Computed values

YCu4In [F-43m] by PET-OMat-S (machine-learned potential) → average volume per atom 15.8 Å³/atom
LiRh [P-6m2] by CHGNet 0.3.0 (machine-learned potential) → average volume per atom 13.4 Å³/atom
SrSnTi₂Se₆ [P4/mmm, No. 123] by PET-OMAD-S (machine-learned potential) → average volume per atom 24.0 Å³/atom
GeTiO₄ [Cmmm, No. 65] by PET-MAD-S 1.6 (machine-learned potential) → average volume per atom 9.9 Å³/atom
W₅MoN₆ [Imm2, No. 44] by PET-OMAD-S (machine-learned potential) → average volume per atom 10.1 Å³/atom
HfNb3WC5 [R3m] by PET-MAD-S 1.6 (machine-learned potential) → average volume per atom 11.3 Å³/atom
pyrite-type PtSb₂ by PET-OMat-S (machine-learned potential) → average volume per atom 23.4 Å³/atom [experiment: volume = 22.28 Å³/atom (diffraction)]
L12 Pt₃Ag [Pm-3m, No. 221] by EAM (force field) → average volume per atom 15.1 Å³/atom [experiment: volume = 14.83 Å³/atom (diffraction)]
Pt₂SSeTe₂ [Pm, No. 6], +2% isotropic strain within the (001) plane by optB88-vdW → average volume per atom 23.9 Å³/atom
LuScTa2Se8 [Cm] by PBE → average volume per atom 27.6 Å³/atom
SnBi₂Te₄ [I-4m2, No. 119] by PBE → average volume per atom 36.1 Å³/atom
LiPF₆ [R-3, No. 148], +3% isotropic strain within the (0001) plane by PBE+D4 → average volume per atom 11.5 Å³/atom